DFT results

Calculations on GaIr₂Zr (P4/mmm, No. 123) with HSE06 hybrid DFT yield an incompressibility of 231 GPa. Calculations on VW₃CN (Imm2, No. 44) (biaxially strained by -3% in the (010) plane) with r2SCAN meta-GGA yield a unit-cell parameter a of 4.089 Å, a b-axis length of 4.308 Å, a length of lattice vector c of 7.632 Å, a volumetric mass density of 15.53 g/cm³, a nearest-neighbor distance averaged over all atoms of 2.026 Å and a shortest C–neighbor distance in the first coordination shell of 2.038 Å. Calculations on Al₂GaLa₂Ge (Amm2, No. 38) with HSE06 hybrid DFT yield a mean atomic volume of 24.0 Å³ per atom. In experiments on unstrained AlCuO2 (rhombohedral delafossite, R-3m), the highest zone-centre phonon is 767.2 cm⁻¹ (Raman spectroscopy). Calculations on 3R-AlCuO₂ (biaxially strained by -3% in the (11-20) plane) with DFT (PBEsol) (remark: without LO-TO splitting) yield a maximum zone-center phonon frequency (no LO-TO splitting) of 822 1/cm. Calculations on Sn₄AgZn₃Sc₄ (Imm2, No. 44) with DFT (PBEsol) yield a min. optical phonon freq. at Γ (imag. as negative) of -62.63 1/cm. With r2SCAN meta-GGA, we obtain for CuZr₂As₃ (P-4m2, No. 115) a unit-cell parameter a of 3.706 Å, a length of lattice vector c of 8.077 Å, a volumetric mass density of 7.048 g/cm³, a nearest-neighbor distance averaged over all atoms of 2.691 Å and a mean Cu–neighbor distance (8 nearest neighbors) of 2.757 Å. Calculations on B₇P₂As₃Sb₂ (R3m, No. 160) (biaxially strained by +1.2% in the (11-20) plane) with PET-MAD-S 1.6 (machine-learned potential) yield a mean atomic volume of 14.6 Å³ per atom. With GFN1-xTB (tight binding), we obtain for TiW₂S₅Te (Cm, No. 8) (remark: without LO-TO splitting) a maximum zone-center phonon frequency (no LO-TO splitting) of 421 1/cm. Calculations on CoBaSO (P2₁/m, No. 11) with r2SCAN meta-GGA yield a total magnetic moment per atom of 0.00 μ_B/atom. With r2SCAN meta-GGA, we obtain for ordered PbS₀.₂₅Se₀.₇₅ (P4/mmm, No. 123) a mean atomic volume of 28.8 Å³ per atom. Calculations on ordered Ga₀.₄Al₀.₆P₀.₈As₀.₂ (Imm2, No. 44) (at 8 GPa) with r2SCAN meta-GGA (remark: without LO-TO splitting) yield a maximum zone-center phonon frequency (no LO-TO splitting) of 506 1/cm. With DFT (PBEsol), we obtain for TaTiCN (P31m, No. 157) an incompressibility of 246 GPa.